Calculated properties

PbCdTe2 (Pmn21) by DFT-PBEsol (remark: without LO-TO splitting) -> top zone-centre optical mode 120 cm^-1
Pt3Fe3Co2 (P-4m2) by PET-OMat-S (machine-learned potential) (remark: without LO-TO splitting) -> top zone-centre optical mode 231 cm^-1
CsRbPtCl6 (F-43m, no. 216), pressurized to 8 GPa by DFT (r2SCAN) (remark: without LO-TO splitting) -> top zone-centre optical mode 374 cm^-1
BC8 Si, +3% equibiaxial strain in (001), other strain components zero by DFT (LDA) (remark: without LO-TO splitting) -> top zone-centre optical mode 427 cm^-1; vs lab value: unstrained Si (Fd-3m): highest zone-centre phonon = 521 cm⁻¹ (at room temperature, by Raman spectroscopy)
LaY4N5 (R-3m, no. 166) by DFT-PBE (remark: without LO-TO splitting) -> top zone-centre optical mode 530 cm^-1
Ba2ZrSnO6 (P4/mmm, no. 123), pressurized to 12 GPa by DFT-PBE (remark: without LO-TO splitting) -> top zone-centre optical mode 799 cm^-1
rock-salt HfN (Fm-3m, no. 225) by DFT (r2SCAN) (remark: without LO-TO splitting) -> top zone-centre optical mode 500 cm^-1
Hf2ZrWSi4 (Pmm2, no. 25) by PET-MAD-S 1.6 (machine-learned potential) (remark: without LO-TO splitting) -> top zone-centre optical mode 384 cm^-1
rock-salt VH by DFT-PBE (remark: without LO-TO splitting) -> top zone-centre optical mode 995 cm^-1
Pb2SnTiO6 (Pmm2, no. 25) by SevenNet-l3i5+D3(BJ) (machine-learned potential) (remark: without LO-TO splitting) -> top zone-centre optical mode 703 cm^-1
zinc-blende GaN, +0.75% strain applied along the [111] axis by DFT-PBE (remark: without LO-TO splitting) -> top zone-centre optical mode 512 cm^-1; vs lab value: unstrained GaN (F-43m): highest zone-centre phonon = 552 cm⁻¹
SiGe (R-3m, no. 166), (0001)-plane biaxial strain: +2% by Tersoff (force field) (remark: without LO-TO splitting) -> top zone-centre optical mode 479 cm^-1; vs lab value: Si0.5Ge0.5 (diamond-type random alloy, Fd-3m): highest zone-centre phonon = 490 cm⁻¹ (film, 300 K, Raman scattering)
Sr2SnO4 (I4/mmm, no. 139), lattice parameters set to Sr2TiO4 values by PET-OMAD-S (machine-learned potential) (remark: without LO-TO splitting) -> top zone-centre optical mode 911 cm^-1
BiSbSe3 (R3m, no. 160) by DFT (LDA) (remark: without LO-TO splitting) -> top zone-centre optical mode 195 cm^-1
Pb2HgSTe2 (P3m1, no. 156) by PET-MAD-S 1.6 (machine-learned potential) (remark: without LO-TO splitting) -> top zone-centre optical mode 215 cm^-1
InGa2Sb2As (Imm2, no. 44), lattice parameters set to InAl2Sb2As values by DFT-PBEsol (remark: without LO-TO splitting) -> top zone-centre optical mode 244 cm^-1